{"formula": "Mn5Ga3Pb2", "sg": "Cmcm", "xc": "GGA-PBE", "net spin moment [Bohr magnetons per atom]": 1.39}
{"formula": "Ca2Fe2OS2F2", "sg": "I4/mmm", "xc": "PW91", "net spin moment [Bohr magnetons per atom]": 0.68}
{"formula": "CuCo2Ge2", "sg": "Pmma", "xc": "DFT-LDA", "net spin moment [Bohr magnetons per atom]": 0.01}
{"formula": "Sc3Co2Ga2P4", "sg": "P-3m1", "xc": "GGA-PBE", "net spin moment [Bohr magnetons per atom]": 0.00}
{"formula": "WTiS3Te", "sg": "P3m1", "xc": "GGA-PBEsol", "net spin moment [Bohr magnetons per atom]": 0.00}
{"formula": "CoAg", "sg": "Pmmn", "xc": "GGA-PBE", "net spin moment [Bohr magnetons per atom]": 0.86}
{"formula": "MgCr7O12", "sg": "Im-3", "xc": "r2SCAN meta-GGA", "net spin moment [Bohr magnetons per atom]": 1.00}
{"formula": "Ag4CrF7", "sg": "F-43m", "xc": "PBE+U", "net spin moment [Bohr magnetons per atom]": 0.25}
{"formula": "Mn3Co3GaGe", "sg": "P4mm", "xc": "GGA-PBEsol", "net spin moment [Bohr magnetons per atom]": 1.18}
{"formula": "VMoSeTe3", "sg": "P-3m1", "case": "at the lattice parameters of WMoSeTe3", "xc": "rev-vdW-DF2", "net spin moment [Bohr magnetons per atom]": 0.14}
{"formula": "HfTiV2Se8", "sg": "Cmm2", "xc": "GGA-PBE", "net spin moment [Bohr magnetons per atom]": 0.18}
{"formula": "EuPtAlZn2", "sg": "Imm2", "xc": "r2SCAN meta-GGA", "net spin moment [Bohr magnetons per atom]": 1.40}
{"formula": "Sr2MnSbO6", "sg": "I4/mmm", "xc": "PBE+U", "net spin moment [Bohr magnetons per atom]": 0.40}
{"formula": "Pt3Fe", "sg": "P4/mmm", "case": "[100] axis strained uniaxially by +1.6%", "xc": "DFT-LDA", "net spin moment [Bohr magnetons per atom]": 0.00, "experiment": "unstrained Fe0.25Pt0.75 (alloy, Fm-3m): saturation moment per atom 0.94 μB (4.2 K, magnetization)"}
{"formula": "kappa-Fe3AlC", "xc": "WC", "net spin moment [Bohr magnetons per atom]": 0.60}
{"formula": "Rb2CuV2O7", "sg": "Cc", "xc": "r2SCAN meta-GGA", "net spin moment [Bohr magnetons per atom]": 0.00}
{"formula": "monostrontium ruthenate", "sg": "Imma", "case": "+3% biaxial strain parallel to (001)", "xc": "GGA-PBEsol", "net spin moment [Bohr magnetons per atom]": 0.36, "experiment": "SrRuO3 (Pnma): net moment 0.324 μB/atom (roughly, extrapolated to 0 K, by SQUID magnetometry, on a single crystal)"}
{"formula": "Mn3CoNi8", "sg": "P4/mmm", "case": "+2.25% shear deformation between [001] and [100]", "xc": "DFT-LDA", "net spin moment [Bohr magnetons per atom]": 0.94}
{"formula": "Sr3RuFeO7", "sg": "I4mm", "xc": "r2SCAN meta-GGA", "net spin moment [Bohr magnetons per atom]": 0.00}
{"formula": "MnZnSe2", "sg": "P3m1", "xc": "BLYP", "net spin moment [Bohr magnetons per atom]": 1.25}
{"formula": "Sr2CoTeO6", "sg": "I4/m", "xc": "HSE06 hybrid DFT", "net spin moment [Bohr magnetons per atom]": 0.30}
{"formula": "B2 NdCd", "case": "+1% biaxial strain parallel to (110)", "xc": "GGA-PBEsol", "net spin moment [Bohr magnetons per atom]": 1.90}
{"formula": "Cr2MoO9", "sg": "Cmmm", "xc": "GGA-PBEsol", "net spin moment [Bohr magnetons per atom]": 0.02}
{"formula": "manganese diboride", "sg": "P6/mmm", "case": "(0001) in-plane biaxial strain of +1.6%, no out-of-plane cell relaxation", "xc": "DFT-LDA", "net spin moment [Bohr magnetons per atom]": 0.00, "experiment": "unstrained MnB2 (AlB2 type, P6/mmm): saturation moment per atom 0.0833 μB (bulk magnetic measurements)"}
{"formula": "Cs2Mn2ZnO4", "sg": "C2/c", "xc": "PBE+U", "net spin moment [Bohr magnetons per atom]": 0.00}
{"formula": "Pb3SnRu2O9", "sg": "P4/mmm", "case": "+1% biaxial strain in the (110) plane", "xc": "GGA-PBE", "net spin moment [Bohr magnetons per atom]": 0.26}
{"formula": "G-phase Sc6Co16Si7", "xc": "GGA-PBE", "net spin moment [Bohr magnetons per atom]": 0.18}
{"formula": "L12 VPd3", "xc": "DFT-LDA", "remark": "not the ground state", "net spin moment [Bohr magnetons per atom]": 0.32}
{"formula": "Zr2FeNi3", "sg": "R-3m", "xc": "optB86b-vdW", "net spin moment [Bohr magnetons per atom]": 0.13}
{"formula": "PrYAl4", "sg": "F-43m", "case": "+2% biaxial strain parallel to (001)", "xc": "GGA-PBE", "remark": "doubtful: the cells may be in different spin or electronic states, so their differences needn't come from the stated change", "net spin moment [Bohr magnetons per atom]": 0.43}
{"formula": "NaLuCo2F8", "sg": "I422", "xc": "r2SCAN meta-GGA", "net spin moment [Bohr magnetons per atom]": 0.00}
{"formula": "fcc cobalt metal", "case": "magnetic ordering: ferromagnetic", "xc": "r2SCAN meta-GGA", "net spin moment [Bohr magnetons per atom]": 1.83, "experiment": "Co (fcc, Fm-3m): saturation moment per atom 1.7 μB (bulk phase value)"}